Computed values

Al₃B₂As₅ (space group I4̄m2) was studied in DD-r²SCANH, where its theoretical minimum direct energy gap equals 1.371 eV.
Within B3PW91, BSi₂As (space group I4̄2d) ((001) biaxial strain, ε = +0.75%) is found to have a theoretical minimum direct energy gap of 1.088 eV, an E_strained − E_unstrained of 1.270 meV atom⁻¹ and an average in-plane normal stress (+ tensile, − compressive) of 1.735 GPa.
MgTlAs (space group P4/nmm) was studied in N12-SX, where its theoretical minimum direct energy gap equals 0.909 eV.
LaNbO₄ (space group I4₁/a) (+1.5% [001] uniaxial strain) was studied in HSE06, where its theoretical minimum direct energy gap equals 5.869 eV. As measured, unstrained LaNbO4 (monoclinic fergusonite, C2/c) has a band gap of 4.35 eV (powder, UV-vis diffuse reflectance).
GePb₂Si₂C₄Sn (space group P1) (-0.5% [001] uniaxial strain) was studied in DD-PBE0, where its theoretical minimum direct energy gap equals 1.010 eV.
Within mBJ, GaAl₂As₃ (space group C222) is found to have a theoretical minimum direct energy gap of 2.143 eV.
FrLaS2 (space group P63/mmc) was studied in HSEsol, where its theoretical minimum direct energy gap equals 3.489 eV.
Within HSE06, In2S3 (space group I41md) is found to have a theoretical minimum direct energy gap of 2.916 eV. Experiment gives In2S3 (β, I41/amd) a smallest direct gap of 2.03 eV (300 K, optical).
MgB₂GeO₆ (space group R3̄) ((112̄0) biaxial strain, ε = +4.5%) was studied in HSE06, where its theoretical minimum direct energy gap equals 6.010 eV.
β-Ga₂O₃ ((001) in-plane biaxial strain of +2%, no out-of-plane cell relaxation) was studied in r2SCAN, where its theoretical minimum direct energy gap equals 2.675 eV. Experiment gives unstrained Ga2O3 (β, C2/m) a smallest direct gap of 4.9 eV (ARPES).
Li₂InAlS₂Se₂ (space group P1) was studied in HSE06, where its theoretical minimum direct energy gap equals 3.519 eV.
Within LDA, ordered In₀.₂Al₀.₈Sb (space group I4̄) is found to have a theoretical minimum direct energy gap of 1.156 eV.
Within PBEsol, LiLuOS (space group P4/nmm) (in the LiLaOS lattice) is found to have a theoretical minimum direct energy gap of 2.542 eV.
HgBe₄S₅ (space group I4̄m2) (-1% [110] uniaxial strain) was studied in HSE06, where its theoretical minimum direct energy gap equals 3.068 eV.
alpha-AgAlO₂ was studied in TM, where its theoretical minimum direct energy gap equals 2.910 eV.
BeZnTe2 (space group Pmc21) was studied in PBE0, where its theoretical minimum direct energy gap equals 3.421 eV.
CaIn₂O₄ (space group Cmcm) was studied in PBEsol, where its theoretical minimum direct energy gap equals 1.770 eV. Experimentally, CaIn2O4 (orthorhombic, Pnma) has a band gap of 3.88 eV (powder, diffuse reflectance).
Within HSE06, MgCO₃ (space group P321) (uniaxial [0001] strain of +2%, laterally clamped) is found to have a theoretical minimum direct energy gap of 7.176 eV.
P₂Se (space group P2₁/m) ((001) biaxial strain, ε = -1.5%) was studied in revM11, where its theoretical minimum direct energy gap equals 4.822 eV.
Within HSE06, RbO₂Cl (space group Cmcm) is found to have a theoretical minimum direct energy gap of 4.747 eV.
ZnGa2SnAs4 (space group I-42m) was studied in HSE06, where its theoretical minimum direct energy gap equals 0.921 eV and its hole eff. mass (directional harmonic avg.) equals 0.119 m_e.
GaO (space group Imm2) was studied in PBEsol, where its theoretical minimum direct energy gap equals 1.460 eV.
Within PBEsol, Ca₂IrH₅ (space group I4mm) is found to have a theoretical minimum direct energy gap of 0.768 eV.
Within HSE06, Na₂InGaSe₄ (space group I4̄) (at p = 1 GPa) is found to have a theoretical minimum direct energy gap of 2.630 eV.